Calculated properties

Y0.75Al0.25B2 in P6/mmm, hexagonal, randomly substituted solid solution
functional: DFT (r2SCAN)
heat of formation: -0.45 eV atom⁻¹

wurtzite zinc selenide in P63mc, hexagonal
functional: DFT (r2SCAN)
heat of formation: -0.85 eV atom⁻¹
measured: ZnSe (F-43m): formation enthalpy -160 kJ/mol (298 K, thermochemical tables)

orthorhombic BePtNb in Pnma, orthorhombic
functional: DFT (r2SCAN)
heat of formation: -0.67 eV atom⁻¹

BaZrN2 in P4/nmm
functional: DFT (r2SCAN)
heat of formation: -1.53 eV atom⁻¹

Nb3Te0.25Ga0.75 in Pm-3n, random alloy
functional: DFT (r2SCAN)
heat of formation: -0.24 eV atom⁻¹

tetragonal hafnium silicon selenide in P4/nmm, tetragonal
functional: r²SCAN+rVV10
heat of formation: -1.13 eV atom⁻¹

O0.067Te0.933 in P3121, trigonal, randomly substituted solid solution
functional: r²SCAN+rVV10
remark: The cell didn't keep the structure that is given, since its atoms moved up to 0.9 Å from their sites, so its values are those of a distorted form
heat of formation: -0.02 eV atom⁻¹

V2.5Fe2.5SiB2 in I4/mcm, tetragonal, randomly substituted solid solution
functional: DFT (r2SCAN)
heat of formation: -0.46 eV atom⁻¹

orthorhombic copper germanium selenide
functional: DFT (r2SCAN)
heat of formation: -0.29 eV atom⁻¹
measured: formation enthalpy -0.3004 eV/atom (298 K, EMF)

monoclinic ZrNa2Se3 in C2/m, monoclinic
functional: DFT (r2SCAN)
heat of formation: -1.55 eV atom⁻¹

Ni2MnBr6 in C2/m
functional: r²SCAN+U+rVV10
heat of formation: -0.85 eV atom⁻¹

orthorhombic AgVO3·H2O in Pnma, orthorhombic
functional: r²SCAN+rVV10
heat of formation: -1.52 eV atom⁻¹

Ba3Ir(CN)3 in P63/m
functional: DFT (r2SCAN)
heat of formation: -0.78 eV atom⁻¹

Ba0.25Sr0.75WO4 in I41/a, tetragonal, randomly substituted solid solution
functional: DFT (r2SCAN)
heat of formation: -2.88 eV atom⁻¹

Zn0.067Pb0.933Te in Fm-3m, cubic, randomly substituted solid solution
functional: r²SCAN+rVV10
remark: The cell didn't keep the structure that is given, since its atoms moved up to 1.3 Å from their sites, so its values are those of a distorted form
heat of formation: -0.47 eV atom⁻¹

monoclinic RhBa6O2 in C2/m, monoclinic
functional: r²SCAN+rVV10
heat of formation: -1.26 eV atom⁻¹